DFT results

r²SCAN+U gives trigonal BaMnFe3O7 (P3) an E_form of -2.03 eV atom⁻¹.

r²SCAN predicts that tetragonal Gd2Cu2In (P4/mbm) has a K_0 of 75 GPa.

r²SCAN+D3 gives monoclinic MgSiO2(OH)2 (Pm) an E_form of -2.17 eV atom⁻¹.

r²SCAN gives tetragonal KVAs (P4/nmm) a maximum on-site magnetic moment of 1.50 μ_B, a μ_0M of 0.00 T, an abs(P(E_F)) of 0.0 % and a min(E_non-FM) − E_FM of -93.7 meV per magnetic atom.

r²SCAN predicts that trigonal Rb2NbF6 (P-3m1) has a rigidity modulus of 15 GPa and an elastic modulus (E) of 38 GPa.

r²SCAN gives rhombohedral Na2LiAlF6 (R-3) a volume of 10.4 Å3/atom. In the lab, Na2LiAlF6 (P21/c) shows a volume of 10.65 Å³/atom (diffraction).

HSE gives orthorhombic Rb5NaSe3 (Amm2) a calculated E_g^dir of 2.59 eV.

DD-r²SCANH with spin-orbit coupling gives orthorhombic K2Se3 (dipotassium triselenide) (Cmc2_1) a calculated band gap E_g of 1.97 eV.

r²SCAN+U+rVV10 gives monoclinic MnTi2Cl6 (C2/m) an E_form of -1.80 eV atom⁻¹.

r²SCAN+U gives monoclinic RbMoCl6 (Cm) (remark: the magnetic order is undecided) a maximum on-site magnetic moment of 0.76 μ_B, a μ_0M of 0.00 T and a min(E_non-FM) − E_FM of 0.0 meV per magnetic atom.

r²SCAN predicts that monoclinic NaCuF5 (P2_1) has a density of 3.60 g cm⁻³, an energy above the lowest-energy combination of other phases of 41 meV per atom and an atomization energy per atom of 3.14 eV atom⁻¹.

r²SCAN gives orthorhombic YPtIn2 (Cmcm) an E_form of -0.89 eV atom⁻¹.

r²SCAN gives shandite Rh3Sn2S2 a rigidity modulus of 55 GPa and an elastic modulus (E) of 143 GPa.

GGA-PBE predicts that cubic LaPt (Fm-3m) has a volume of 27.3 Å3/atom.

PBE force theorem, mean field predicts that tetrataenite (FeNi) (transition: Curie) has a Curie point from molecular-field theory with force-theorem exchange constants of 1557 K.

HSE gives triclinic Na2C2O4 (sodium ethanedioate) (P-1) a calculated E_g^dir of 5.49 eV and a density of 2.26 g cm⁻³.